DFT results

With PET-OMat-S (machine-learned potential), we obtain for VNb₂Ta₄ (space group No. 11) a volume of 18 Å³/atom.

With DFT (LDA), we obtain for HfSe₅ (space group No. 63) a volume of 24 Å³/atom.

Calculations on TlO₄Br (space group No. 62) with DFT (LDA) yield a volume of 16 Å³/atom.

With DFT (r2SCAN), we obtain for CuSrAs (space group No. 194) a volume of 22 Å³/atom.

With r2SCAN+D3(BJ), we obtain for Mo₂NbS₂Se₄ (space group No. 8) a volume of 20 Å³/atom.

Calculations on HfTaSb2 (space group P21) with PET-OMat-S (machine-learned potential) yield a volume of 21 Å³/atom.

Calculations on Sc2In2Al3N7 (space group Cm) with hybrid DFT (HSE06) yield a volume of 10 Å³/atom.

Calculations on Sn₃In₃Sr₂BaH₃ (space group No. 146) with DFT (r2SCAN) yield a volume of 25 Å³/atom.

Calculations on Al₂BaO₄ (space group No. 5) with DFT (r2SCAN) yield a volume of 15 Å³/atom. In the lab, Al2BaO4 (P6322) shows a volume of 14.82 Å³/atom (diffraction).

With MACE-MPA-0 (machine-learned potential), we obtain for MoCoAs₂ (space group No. 194) a volume of 15 Å³/atom.

Calculations on MoVGe₄ (space group No. 65) with DFT (r2SCAN) yield a volume of 15 Å³/atom.

Calculations on AlGaRhRuTa₂ (space group No. 38) with BEEF-vdW yield a volume of 16 Å³/atom.

Calculations on Cu₂Ba₃Si₄ (space group No. 12) with PET-OMat-S (machine-learned potential) yield a volume of 25 Å³/atom.

With DFT (r2SCAN), we obtain for GeC (space group No. 136) a volume of 13 Å³/atom.

With MACE-MPA-0 (machine-learned potential), we obtain for AlZnIr₂ (space group No. 123) a volume of 14 Å³/atom.

Calculations on Bi₂YLa₅Te₄ (space group No. 5) with DFT-PBEsol yield a volume of 33 Å³/atom.

With DFT-PBEsol, we obtain for La₂Ba₂Si₃Ge (space group No. 8) a volume of 28 Å³/atom.

Calculations on MgSiSbAs (space group No. 24) with mBEEF yield a volume of 27 Å³/atom.

With r2SCAN+rVV10, we obtain for FeHf₄Si (space group No. 124) a volume of 18 Å³/atom.

With DFT (r2SCAN), we obtain for Co₂Fe₂Mn₃ (space group No. 166) a volume of 10 Å³/atom.

With hybrid DFT (HSE06), we obtain for La2Se3 (space group P21/m) a volume of 30 Å³/atom.

With DFT-PBEsol, we obtain for Co₃Fe₂Mn₂ (space group No. 139) a volume of 11 Å³/atom.

With MACE-MPA-0 (machine-learned potential), we obtain for SnAg₅ (space group No. 65) a volume of 19 Å³/atom.

With PET-OMat-S (machine-learned potential), we obtain for Hf3Zr3CoIn2 (space group P-62m) a volume of 21 Å³/atom.